Task: estimate the MACE-MPA-0 (machine-learned potential) result for TiHfGaAl (Pmmm) (remark: without LO-TO splitting).
Answer: top zone-centre optical mode 274 1/cm

Q: What does r2SCAN give for Pb5Se4Te (Immm)?
A: The lowest zone-center optical phonon frequency (negative if imaginary) is -26.07 1/cm.

Task: estimate the PBEsol result for SrBiBS$_4$ (C2/m).
Answer: ⟨ε$_∞$⟩ 7.854 and isotropically averaged refractive index n(λ → ∞) 2.802

Q: What does PBEsol give for GaAlB$_2$N$_4$ (R3m) (+1% (0001) biaxial strain)?
A: The volume is 8.5 Å3/atom.

Task: estimate the r2SCAN result for In6PAs4Sb (P3m1).
Answer: volume 29.1 Å3/atom

Q: What does HSE06 give for Sn$_2$Ge$_9$Si (P3m1)?
A: The calculated E$_{gap}$ is 0.00 eV.

Task: estimate the TPSS result for BaSI (Immm).
Answer: volume 40.3 Å3/atom

Task: estimate the HSE06 result for LaNiO2 (P4/mmm) (-2% biaxial strain in the (100) plane) (remark: doubtful; without LO-TO splitting).
Answer: top zone-centre optical mode 616 1/cm

Task: estimate the r²SCAN+D3(BJ) result for alpha-quartz germanium dioxide (+3% (0001) biaxial strain).
Answer: static relative permittivity 5.9
In the lab, unstrained GeO2 (P42/mnm) shows a static permittivity of 14.5 (single crystal, in the basal plane, infrared reflectance).

Q: What does PBEsol give for InAl$_4$AsSb$_4$ (R3m) (uniaxial strain ε = +1.5% along [11$\bar{2}$0])?
A: The volume is 29.1 Å3/atom.

Q: What does PBEsol0 give for YScPt2Sb2 (P-4m2)?
A: The calculated E$_{gap}$ is 1.61 eV.

Task: estimate the PET-OMat-S (machine-learned potential) result for GdCuO$_2$ (P6$_3$/mmc) (pressure: 3 GPa).
Answer: volume 15.9 Å3/atom

Q: What does r2SCAN give for CsKNaSb (P-3m1) (-4.5% uniaxial strain along [11-20], other dimensions held)?
A: The calculated E$_{gap}$ is 0.85 eV.

Task: estimate the GFN1-xTB (tight binding) result for zinc blende gallium arsenide (F$\bar{4}$3m) (uniaxial strain ε = +3% along [001]).
Answer: volume 24.3 Å3/atom
When unstrained GaAs (F-43m) is measured, the volume is 22.59 Å³/atom (diffraction).

Q: What does PBEsol give for Rb2Na2MgZn3P4 (Fmm2)?
A: The incompressibility is 28 GPa.

Task: estimate the r2SCAN result for lanthanum oxyselenide (I4/mmm) (-0.5% (001) biaxial strain).
Answer: volume 20.5 Å3/atom
In experiments on unstrained La2O2Se (P-3m1), the volume is 20.44 Å³/atom (diffraction).